First-principles data

1. ScRu3C (Pm-3m): DFT (PBE) bulk elastic modulus 239 GPa
2. ordered Ga0.5Al1.5BN3 (P3m1, no. 156): DFT (LDA) formation enthalpy -1.22 eV atom⁻¹
3. AlGa5Se6, sheet, +0.75% biaxial strain in its plane: DFT (PBE) (remark: doubtful) electron affinity χ 3.96 eV
4. FeAlO3 (R32): PET-OMat-S (machine-learned potential) lowest q = 0 optical phonon frequency ν_opt (minus sign if imaginary) 194.1 cm-1
5. NiAs-type CrTe (P63/mmc), -1% biaxial strain in the (0001) plane: DFT (r2SCAN) D(E) averaged from about 0.2 eV below to about 0.2 eV above EF 0.426 states/eV per atom, ⟨vF⟩ 4.178 10⁵ m/s, spin polarization near the Fermi level 42.82 %, highest spin moment of any atom 3.787 μ_B; vs measured: unstrained CrTe (NiAs type, P63/mmc): ordered moment 2.45 μB (for Cr)
6. ordered PbHf0.5Ti0.5O3 (P4/mmm, no. 123): DFT (LDA) formation enthalpy -2.77 eV atom⁻¹
7. L12 Co3Al: DFT (PBEsol) D(E) averaged from about 0.2 eV below to about 0.2 eV above EF 1.589 states/eV per atom, ⟨vF⟩ 1.633 10⁵ m/s, spin polarization near the Fermi level -76.12 %, highest spin moment of any atom 1.277 μ_B
8. Hf2TiMoSi2 (P21/m, no. 11), (010) plane strained biaxially by +2.4%: MACE-MPA-0 (machine-learned potential) V/N 17.1 Å^3/atom
9. ZrAsBr, sheet, +2.4% uniaxial strain in its plane, at right angles to a shortest lattice vector: PW91 (remark: doubtful) electron affinity χ 3.61 eV
10. GeSi2N4 (Imma, no. 74), (001) plane strained biaxially by -0.8%: DFT (PBE) total energy per atom referenced to zero strain 1.950 meV per atom, average in-plane stress (tensile positive) -4.183 GPa
11. TiSnSe4, sheet: PBE+SOC work function φ 5.88 eV
12. Fe3Co2Ni7 (Amm2, no. 38): DFT (PBEsol) V/N 10.6 Å^3/atom
13. Hf2CSi (Pmmn), at 6 GPa: optB88-vdW calculated band-gap energy 0.00 eV
14. Zn8S7Se (P3m1), at 20 GPa: HSE06@PBE calculated band-gap energy 3.35 eV
15. ordered Ge0.5Si0.5ZrO4 (Imm2, no. 44): MACE-MPA-0 (machine-learned potential) total energy with respect to the Cmm2 configuration with 60% unlike-atom pairs -7.104 meV per atom
16. BaSb2 (P21/m, no. 11), +2.4% [001] uniaxial strain, lateral dimensions fixed: DFT (PBEsol) mean NN distance 3.122 Å, minimum first-shell coordination distance d_min of Sb 2.910 Å, longest Sb bond length in the first coordination shell 2.937 Å
17. Ce3HfO8 (C2/m): MACE-MPA-0+D3(BJ) (machine-learned potential) V/N 12.7 Å^3/atom
18. Ga3Al2InSb6 (Cm): SCAN D(E) averaged from about 0.4 eV below to about 0.4 eV above EF 0.377 states/eV per atom
19. TaVSi2 (R-3m, no. 166): DFT (PBEsol) formation enthalpy -0.06 eV atom⁻¹
20. elemental bismuth (Bi) (P4/nmm, no. 129), pressure: 1.5 GPa: DFT (PBEsol) V/N 32.4 Å^3/atom; vs measured: Bi (R-3m) at ambient pressure: volume 35.38 Å³/atom (diffraction)
21. Ga2NP (Cm, no. 8), uniaxial strain ε = +1.5% along [001]: PBE+D3(BJ) total energy per atom referenced to zero strain 1.655 meV per atom, stress along the uniaxial loading direction (positive for tension) 2.276 GPa
22. rock-salt magnesium monosulfide, shear strain of +3.6% between the [001] and [110] directions: DFT (r2SCAN) calculated band-gap energy 3.26 eV
23. GeSiN2O (Cc), +2% uniaxial strain along [010], other dimensions held: DFT (PBEsol) static dielectric constant κ 6.9
24. Zr2Ge2TeO (P4mm, no. 99): DFT (PBEsol) calculated band-gap energy 0.00 eV
25. HfCoGa (P-62m, no. 189): rSCAN calculated band-gap energy 0.00 eV
26. ScGa3O6 (R3): DFT (LDA) electron effective mass 0.32 m_0
27. Mg4Co6O13 (Fmm2, no. 42): PBE+U highest spin moment of any atom 2.960 μ_B
28. TaNb (Cmmm), on the lattice of TaMo: DFT (PBEsol) (remark: without LO-TO splitting) ω_max(Γ) 189 cm-1
29. MnGa2S4 (I-4), spins ferromagnetic: rSCAN magnetic moment 0.71 μB/atom
30. ordered KCl0.75Br0.25 (R-3m, no. 166), (0001) plane strained biaxially by +1%: DFT (PBEsol) electron effective mass 0.42 m_0
31. ordered Si1.5Ge0.5C (Imm2, no. 44), uniaxial strain ε = -1.6% along [100]: LAK D(E) averaged from about 0.2 eV below to about 0.2 eV above EF 0.124 states/eV per atom
32. ordered In1.5Al0.5BN3 (Cm, no. 8): DFT (r2SCAN) orientationally averaged effective hole mass (harmonic average) 0.430 m_0